Calculated properties

Task: estimate the HSE06@PBE result for potassium bromide (Pm-3m) (at 8 GPa).
Answer: computed E$_{gap}$ 6.28 eV
In the lab, KBr (Fm-3m) at ambient pressure shows a band gap of 7.3 eV (threshold of recombination-luminescence excitation).